TiY4Si2O9F6 (space group Cmcm); r²SCAN (remark: without LO-TO splitting); highest phonon wavenumber at q = 0 (without LO–TO splitting) 993 cm-1
ordered Hf0.5Ti0.5S3 (space group Pm); r2SCAN+rVV10 (remark: without LO-TO splitting); highest phonon wavenumber at q = 0 (without LO–TO splitting) 573 cm-1
tetragonal WCaSr2O6; r²SCAN (remark: has imaginary modes; without LO-TO splitting); highest phonon wavenumber at q = 0 (without LO–TO splitting) 838 cm-1 [expt.: WCaSr2O6 (P21/c): highest zone-centre phonon = 818 cm⁻¹ (powder, Raman)]
NbNa3O4 (space group C2/m); r²SCAN (remark: without LO-TO splitting); highest phonon wavenumber at q = 0 (without LO–TO splitting) 774 cm-1